First-principles data

* In2AlSb2As (P3m1): r2SCAN atomic volume 31.0 Å³/atom
* MgZn<sub>7</sub>O<sub>8</sub> (Pm), -0.8% uniaxial strain along [010]: PBE effective mass of electrons 0.17 m₀
* LiFe<sub>6</sub>Ge<sub>3</sub>Si (R3m), -3.6% uniaxial strain along [0001]: PBE lattice parameter along the a axis 5.032 Å, lattice constant c 18.65 Å, mass per unit volume 7.164 g/cc, ⟨d<sub>NN</sub>⟩ 2.394 Å, minimum first-shell distance around Li 2.361 Å, d<sub>max</sub> from Li to its first coordination shell 2.363 Å
* PbF2 (Fm-3m), -1.5% biaxial strain in the (111) plane: LAK atomic volume 17.5 Å³/atom [lab value: unstrained PbF2 (Fm-3m): volume 17.46 Å³/atom (diffraction)]
* La<sub>2</sub>AlAs<sub>3</sub> (P-6m2): PBE+D3(BJ) near-Fermi-level density of states (DOS, window half-width ≈ 0.2 eV) 0.492 states/eV per atom
* FeAuGa<sub>2</sub> (P4/mmm): PBEsol (remark: without LO-TO splitting) ω<sub>max</sub>(Γ) 238 cm⁻¹
* MoPb2 (P6222): r2SCAN C44 47.44 GPa, polycrystalline Poisson's ratio ν (Hill average) 0.305, isotropic aggregate V<sub>P</sub> 3.533 km s⁻¹, shear sound speed (polycrystalline) 1.871 km s⁻¹, Debye temperature derived from elastic moduli 222.0 K
* Na2Li2OI2 (I4/mmm): PBEsol atomic volume 21.6 Å³/atom
* PbSi<sub>7</sub>C<sub>8</sub> (P3m1), at 5 GPa: PBEsol volume change -2.355 %
* scandium nitride (Fm-3m), on the lattice of TiN: PBE near-Fermi-level density of states (DOS, window half-width ≈ 0.2 eV) 0.041 states/eV per atom
* w-BN (P63mc): PBEsol0 theoretical minimum direct energy gap 10.58 eV [lab value: BN (hexagonal layered, P63/mmc): smallest direct gap 6.36 eV (film, 300 K, photocurrent excitation spectroscopy)]
* NbP (I41md), -2% biaxial strain in the (110) plane: PBEsol softest optical mode frequency at q = 0 (negative if unstable) 192.3 cm⁻¹